Computed values

We ran LDA on CoIrNi$_{2}$Cu$_{8}$ intermetallic (space group I4/mmm, No. 139) and found that its DOS within ~0.4 eV of E$_{F}$ is 0.827 states/eV per atom and its highest spin moment of any atom is 1.552 μ_B.
When VCr$_{2}$W$_{3}$Pt$_{6}$ intermetallic (space group C2/m, No. 12) is calculated with PET-OMat-S (machine-learned potential), the ΔH$_{f}$ is -0.23 eV atom⁻¹.
We ran HSE06 on alpha-SnS (under biaxial strain of -2% in the (100) plane) and found that its computed VBM–CBM gap is 1.06 eV. Experimentally, unstrained SnS (alpha-SnS, orthorhombic Pnma) has a band gap of 1.05 eV.
When Bi$_{4}$Se$_{3}$O$_{4}$ (space group Amm2, No. 38) (under biaxial strain of -1.2% in the (010) plane) is calculated with HSE06, the cell volume per atom is 19.4 Å^3/atom.
We ran SevenNet-l3i5 (machine-learned potential) on Sc$_{3}$GaO (scandium gallium oxide) (space group Pm$\bar{3}$m, No. 221) and found that its polycrystalline P-wave velocity is 5.556 km/s, its polycrystalline shear wave velocity is 3.419 km/s and its Debye temperature Θ$_{D}$ from the average sound velocity is 442.1 K.
When Cd$_{2}$Hg$_{2}$Se$_{3}$Te (space group P3m1, No. 156) is calculated with N12-SX, the cell volume per atom is 30.7 Å^3/atom.
When MoAlOCl$_{4}$ (space group C2/m, No. 12) is calculated with r2SCAN (remark: doubtful: it includes the strain energy of another functional's geometry), the ΔH$_{f}$ is -1.34 eV atom⁻¹.
When W$_{3}$VN$_{4}$ (tungsten vanadium nitride) (space group Pm, No. 6) is calculated with r2SCAN, the mean bond length between the V site and its 4 nearest neighbours is 1.916 Å.